Calculated properties

[rev-vdW-DF2] LiScAgAl in F-43m, no. 216: bulk elastic modulus = 75 GPa
[LDA] fcc Ca, +1.5% uniaxial strain parallel to [111]: V/N = 38.3 Å³ per atom [lab value: unstrained Ca (Fm-3m): volume = 43.34 Å³/atom (diffraction)]
[r²SCAN+rVV10] Al6As5Sb in P-4m2, no. 115: V/N = 23.7 Å³ per atom
[HSE06] PbGe5 in P-4m2, no. 115: C33 = 97.62 GPa, C44 = 46.05 GPa, Hill-averaged Poisson ratio = 0.237, longitudinal sound speed in the polycrystalline material = 4.214 km s⁻¹, transverse elastic wave velocity in the polycrystal = 2.474 km s⁻¹, θD from elastic constants = 276.8 K
[rVV10] VMo2S5Se in P3m1, no. 156, fixed WMo2S5Se cell: net magnetic moment μ = 0.09 μB/atom
[GGA-PBEsol] LiTiPdAl in F-43m, no. 216: E_form = -0.60 eV/atom
[GGA-PBEsol] Pb4SnS3Se2 in Imm2: V/N = 26.4 Å³ per atom
[HSE06] K2LiIrCl6 in I4/m: lowest Γ-point phonon frequency excluding acoustic modes (imaginary reported as negative) = -83.26 cm⁻¹